Computed values

TiWCN (#143), at 2.5 GPa / PBE / calculated energy gap 0.00 eV
SnCdO2 (#99), on the lattice of SnZnO2 / r²SCAN / calculated energy gap 0.65 eV
rutile hafnium(IV) oxide / LDA (VWN) / calculated energy gap 3.83 eV; vs lab value: HfO2 (phase not stated): band gap 5.78 eV
Pd3Nb2Se8 (#55) / PBE+rVV10L / calculated energy gap 0.59 eV
TaVO5 (I4mm) / WC (remark: doubtful: the gap is so narrow that the bands may be crossed or inverted) / calculated energy gap 0.11 eV
dilithium oxide (#225), +1% biaxial strain in the (111) plane / HSE06@PBE / calculated energy gap 6.61 eV; vs lab value: unstrained Li2O (Fm-3m): band gap 8.0 eV (single crystal)
KLaCo2O6 (#123) / vdW-DF / calculated energy gap 0.00 eV
cubic boron nitride, -1% biaxial strain in the (001) plane / PBE0 / calculated energy gap 6.50 eV; vs lab value: unstrained BN (zincblende, F-43m): band gap 6.4 eV (300 K)
Ta4NbC5 (#166), -3% uniaxial strain along [0001] / TPSS / calculated energy gap 0.00 eV
SrMnO3 (Pm-3m) / optB88-vdW / calculated energy gap 0.47 eV; vs lab value: SrMnO3 (4H hexagonal perovskite, P63/mmc): band gap 2.5 eV (film, UV-Vis transmission)
MgZn3O4 (P3m1), -1% biaxial strain in the (0001) plane / mBJ / calculated energy gap 2.99 eV; vs lab value: Mg0.25Zn0.75O (alloy, wurtzite, P63mc): band gap 3.8 eV (film, 300 K, optical absorption)
W2SSe3 (#187) / GFN1-xTB (tight binding) / calculated energy gap 0.74 eV
cubic germanium(II) telluride (#225) / LDA (remark: doubtful: the gap is so narrow that the bands may be crossed or inverted) / calculated energy gap 0.12 eV; vs lab value: GeTe (amorphous): optical gap 0.5 eV (300 K, photon energy where absorption coefficient is 100 cm-1, optical absorption)
YAl2Ge2 (#164) / r²SCAN / calculated energy gap 0.00 eV
TiNbMoSi6 (#3), +2.25% biaxial strain in the (001) plane, other dimensions held / LAK / calculated energy gap 0.00 eV
CdZnIn4O8 (#216), +0.75% uniaxial strain along [001] / HSE06@PBE / calculated energy gap 2.56 eV